With r2SCAN, we obtain for ZnSnAsP (space group I212121) a direction-averaged CLTE at 300 K (full QHA with r2SCAN) of 6.7 ×10⁻⁶ K⁻¹ and a fraction of the positive contribution to thermal expansion canceled by modes with negative Grüneisen parameters at 300 K (r2SCAN) of 10 %.
Calculations on ScMg2Al (space group P4mm) with r2SCAN yield a direction-averaged CLTE at 300 K (full QHA with r2SCAN) of 18.8 ×10⁻⁶ K⁻¹ and a fraction of the positive contribution to thermal expansion canceled by modes with negative Grüneisen parameters at 300 K (r2SCAN) of 0.00 %.
With r2SCAN, we obtain for GeSi2O6 (space group C2) a direction-averaged CLTE at 300 K (full QHA with r2SCAN) of 7.8 ×10⁻⁶ K⁻¹ and a fraction of the positive contribution to thermal expansion canceled by modes with negative Grüneisen parameters at 300 K (r2SCAN) of 3 %.
Calculations on Al2CaSi6O16 (space group P1) with r2SCAN yield a direction-averaged CLTE at 300 K (full QHA with r2SCAN) of 0.5 ×10⁻⁶ K⁻¹ and a fraction of the positive contribution to thermal expansion canceled by modes with negative Grüneisen parameters at 300 K (r2SCAN) of 84 %.
With r2SCAN, we obtain for FeMnSi2 (space group P21) a direction-averaged CLTE at 300 K (full QHA with r2SCAN) of 11.6 ×10⁻⁶ K⁻¹ and a fraction of the positive contribution to thermal expansion canceled by modes with negative Grüneisen parameters at 300 K (r2SCAN) of 0.00 %.
Measurements on Sb (R-3m) find a linear thermal expansion coefficient of 10.8 10⁻⁶/K (273 to 373 K, mean linear). Calculations on rhombohedral Sb with r²SCAN+rVV10 yield a direction-averaged CLTE at 300 K (full QHA with r2SCAN) of 13.4 ×10⁻⁶ K⁻¹ and an absolute ratio of negative- to positive-Grüneisen mode contributions to thermal expansion at 300 K, calculated with vdW-corrected r²SCAN of 3 %.
Calculations on Mn2BaP2 (space group I4/mmm) with r2SCAN yield a direction-averaged CLTE at 300 K (full QHA with r2SCAN) of 17.5 ×10⁻⁶ K⁻¹ and a fraction of the positive contribution to thermal expansion canceled by modes with negative Grüneisen parameters at 300 K (r2SCAN) of 0.00 %.
Calculations on Bi2Hf (space group Pnnm) with r²SCAN+rVV10 yield a direction-averaged CLTE at 300 K (full QHA with r2SCAN) of 12.0 ×10⁻⁶ K⁻¹, a fraction of the positive contribution to thermal expansion canceled by modes with negative Grüneisen parameters at 300 K (r2SCAN) of 0.00 % and an isentropic pressure derivative of temperature (∂T/∂p)_S at 300 K (vdW-corrected r2SCAN) of 6.49 K/GPa.
With r2SCAN, we obtain for CaCu5-type Ni5La a direction-averaged CLTE at 300 K (full QHA with r2SCAN) of 11.7 ×10⁻⁶ K⁻¹ and a fraction of the positive contribution to thermal expansion canceled by modes with negative Grüneisen parameters at 300 K (r2SCAN) of 0.00 %.
Calculations on Cu13Pd3 (space group P4/mmm) with r2SCAN yield a direction-averaged CLTE at 300 K (full QHA with r2SCAN) of 15.6 ×10⁻⁶ K⁻¹ and a fraction of the positive contribution to thermal expansion canceled by modes with negative Grüneisen parameters at 300 K (r2SCAN) of 0.00 %.
With r²SCAN+rVV10, we obtain for SbSiTe3 (space group R-3) a direction-averaged CLTE at 300 K (full QHA with r2SCAN) of 13.5 ×10⁻⁶ K⁻¹ and a fraction of the positive contribution to thermal expansion canceled by modes with negative Grüneisen parameters at 300 K (r2SCAN) of 0.00 %.
In the lab, MgGeO3 (R-3) shows a linear thermal expansion coefficient of 7.77 10⁻⁶/K (333 K, X-ray powder diffraction). Calculations on MgGeO3 ilmenite with r2SCAN yield a direction-averaged CLTE at 300 K (full QHA with r2SCAN) of 7.5 ×10⁻⁶ K⁻¹ and a fraction of the positive contribution to thermal expansion canceled by modes with negative Grüneisen parameters at 300 K (r2SCAN) of 0.00 %.
With r2SCAN, we obtain for VSr2O4 (space group I4/mmm) a direction-averaged CLTE at 300 K (full QHA with r2SCAN) of 13.6 ×10⁻⁶ K⁻¹, a fraction of the positive contribution to thermal expansion canceled by modes with negative Grüneisen parameters at 300 K (r2SCAN) of 0.00 % and a r2SCAN mismatch in mean coefficient of linear thermal expansion from 300 to 1000 K against a target of 11 × 10⁻⁶/K of 3.02 ×10⁻⁶ K⁻¹.
With r2SCAN, we obtain for Al4Zr2C5 (space group R-3m) a direction-averaged CLTE at 300 K (full QHA with r2SCAN) of 6.1 ×10⁻⁶ K⁻¹ and a fraction of the positive contribution to thermal expansion canceled by modes with negative Grüneisen parameters at 300 K (r2SCAN) of 0.00 %.
With r2SCAN, we obtain for Zr4HfN4 (space group C2/m) a direction-averaged CLTE at 300 K (full QHA with r2SCAN) of 6.5 ×10⁻⁶ K⁻¹, a fraction of the positive contribution to thermal expansion canceled by modes with negative Grüneisen parameters at 300 K (r2SCAN) of 0.00 % and an average αK_T from 300 to 1000 K calculated with r²SCAN of 4.80 MPa/K.
With r2SCAN, we obtain for Al2GeTe (space group I-42d) a direction-averaged CLTE at 300 K (full QHA with r2SCAN) of 6.5 ×10⁻⁶ K⁻¹ and a fraction of the positive contribution to thermal expansion canceled by modes with negative Grüneisen parameters at 300 K (r2SCAN) of 14 %.
With r²SCAN+rVV10, we obtain for MgB4 (space group Pnma) a direction-averaged CLTE at 300 K (full QHA with r2SCAN) of 6.1 ×10⁻⁶ K⁻¹ and a fraction of the positive contribution to thermal expansion canceled by modes with negative Grüneisen parameters at 300 K (r2SCAN) of 0.00 %.
Calculations on Zn2Ba2Sb3 (space group C2/m) with r²SCAN+rVV10 yield a direction-averaged CLTE at 300 K (full QHA with r2SCAN) of 16.2 ×10⁻⁶ K⁻¹ and an absolute ratio of negative- to positive-Grüneisen mode contributions to thermal expansion at 300 K, calculated with vdW-corrected r²SCAN of 0.00 %.
Calculations on Ti2BaO5 (space group C2) with r2SCAN yield a direction-averaged CLTE at 300 K (full QHA with r2SCAN) of 10.7 ×10⁻⁶ K⁻¹ and a fraction of the positive contribution to thermal expansion canceled by modes with negative Grüneisen parameters at 300 K (r2SCAN) of 1 %.
With r2SCAN, we obtain for Na3Si3N5 (space group P-1) a direction-averaged CLTE at 300 K (full QHA with r2SCAN) of 7.2 ×10⁻⁶ K⁻¹ and a fraction of the positive contribution to thermal expansion canceled by modes with negative Grüneisen parameters at 300 K (r2SCAN) of 0.00 %.
Calculations on TiCo2Si (space group Fm-3m) with r2SCAN yield a direction-averaged CLTE at 300 K (full QHA with r2SCAN) of 8.3 ×10⁻⁶ K⁻¹ and a fraction of the positive contribution to thermal expansion canceled by modes with negative Grüneisen parameters at 300 K (r2SCAN) of 0.00 %.
Calculations on ZnSb4O9 (space group P2/c) with r2SCAN yield a direction-averaged CLTE at 300 K (full QHA with r2SCAN) of 5.5 ×10⁻⁶ K⁻¹, a fraction of the positive contribution to thermal expansion canceled by modes with negative Grüneisen parameters at 300 K (r2SCAN) of 5 %, a min. directional CLTE (r2SCAN, 300 K) of -13.1 ×10⁻⁶ K⁻¹ and a maximum directional CTE α_max (r2SCAN, 300 K) of 16.5 ×10⁻⁶ K⁻¹.
With r2SCAN, we obtain for Co7Fe (space group Im-3m) a direction-averaged CLTE at 300 K (full QHA with r2SCAN) of 8.1 ×10⁻⁶ K⁻¹ and a fraction of the positive contribution to thermal expansion canceled by modes with negative Grüneisen parameters at 300 K (r2SCAN) of 0.00 %.
With r²SCAN+rVV10, we obtain for Sn4LiSe8 (space group F-43m) a direction-averaged CLTE at 300 K (full QHA with r2SCAN) of 13.7 ×10⁻⁶ K⁻¹, a fraction of the positive contribution to thermal expansion canceled by modes with negative Grüneisen parameters at 300 K (r2SCAN) of 2 % and a Young's modulus × (r2SCAN+vdW average linear CTE at 300 K)² of 7.9 J/(m³ K²).
Calculations on YGd3O6 (space group Ia-3) with r2SCAN yield a direction-averaged CLTE at 300 K (full QHA with r2SCAN) of 6.8 ×10⁻⁶ K⁻¹ and a fraction of the positive contribution to thermal expansion canceled by modes with negative Grüneisen parameters at 300 K (r2SCAN) of 2 %.
With r2SCAN, we obtain for BaCr2O4 (space group Pmmn) a direction-averaged CLTE at 300 K (full QHA with r2SCAN) of 6.6 ×10⁻⁶ K⁻¹ and a fraction of the positive contribution to thermal expansion canceled by modes with negative Grüneisen parameters at 300 K (r2SCAN) of 0.00 %.
Calculations on TiNb2C2 (space group R-3m) with r2SCAN yield a direction-averaged CLTE at 300 K (full QHA with r2SCAN) of 5.2 ×10⁻⁶ K⁻¹ and a fraction of the positive contribution to thermal expansion canceled by modes with negative Grüneisen parameters at 300 K (r2SCAN) of 0.00 %.